First-principles data

compound	space group	functional	G [GPa]	E [GPa]	Poisson's ratio	crystallographic density D_x [g/cm³]	B [GPa]	Ranganathan–Ostoja-Starzewski anisotropy index	measured
Al2Sc4Y	R-3m	DFT (r2SCAN)	40.1	99.9	0.25	3.36	65.5	1.7	-
In2Ag4La	I4/mmm	DFT (r2SCAN)	29.7	79.4	0.33	8.88	80.2	0.53	-
Cs2B12H12	Fm-3	DFT (r2SCAN)	5.0	13.0	0.30	1.89	10.6	0.18	-
LT-Li6PS5I	-	DFT (r2SCAN)	14.8	37.8	0.28	2.28	28.8	0.03	-
HgSrO2	R-3m	DFT (r2SCAN)	13.8	38.5	0.40	6.58	56.5	9.9	-
Al20Cr2Y	Fd-3m	DFT (r2SCAN)	57.6	143	0.24	3.29	93.7	0.00	-
Sr2FeTeO6	P-1	r2SCAN+U	41.9	114	0.36	5.89	134	1.7	-
Al6AgSr	P4/mmm	DFT (r2SCAN)	32.4	83.6	0.29	3.59	64.3	0.98	-
Ru2Y2B2C	C2/m	DFT (r2SCAN)	71.3	183	0.28	6.58	138	0.25	-
Sc3SeS3	I4132	DFT (r2SCAN)	44.4	110	0.24	3.48	69.5	0.41	-
ThB12H12	Cc	DFT (r2SCAN)	8.3	20.8	0.25	2.52	12.6	2.3	-
Au3Pd2	Cmcm	DFT (r2SCAN)	39.5	110	0.39	16.2	163	0.88	-
IrScF6	R-3	DFT (r2SCAN)	24.1	54.6	0.13	5.41	20.7	5.6	-
AgZrTeO6	C2/c	DFT (r2SCAN)	35.5	92.2	0.30	5.80	59.6	1.9	-
C20H22F4O6S2	C2	r2SCAN+rVV10	4.8	12.9	0.35	1.60	13.3	1.1	-
PdNi4Zr	F-43m	DFT (r2SCAN)	96.6	250	0.29	9.40	201	0.02	-
PbS	P63/mmc	r2SCAN+rVV10	27.7	71.8	0.30	7.49	57.7	0.70	PbS (Fm-3m): shear modulus = 27.9 GPa (isotropic average of measured elastic constants), Poisson's ratio = 0.27 (polycrystal), bulk modulus = 52.8 GPa; PbS (galena, Fm-3m): Young's modulus = 71.5 GPa; PbS (phase not stated): density = 7500 kg/m³ (cubic)
Ca3LaZn8	R3m	DFT (r2SCAN)	34.1	84.8	0.24	5.41	55.4	0.08	-
Ga4Ca3	Immm	DFT (r2SCAN)	21.2	54.0	0.27	3.83	32.9	5.9	-
winstanleyite (TiTe3O8)	-	DFT (r2SCAN)	45.7	98.0	0.07	5.48	38.3	0.11	density = 5.632 g/cm³ (winstanleyite, calculated from cell, X-ray)
Bi2Hg3S2Cl8	C2/m	r2SCAN+rVV10	11.7	31.2	0.34	5.71	32.4	0.62	Bi2Hg3S2Cl8 (monoclinic): density = 5.744 g/cm³ (calculated from X-ray cell)
BaHgO2	P6322	DFT (r2SCAN)	18.0	49.0	0.36	7.25	54.3	1.4	-
Cu4Dy4K2S9	C2/m	DFT (r2SCAN)	36.3	91.0	0.25	5.26	61.1	0.24	-
ScLi2RbBr6	R-3	r2SCAN+rVV10	8.2	20.9	0.27	3.28	14.7	1.5	-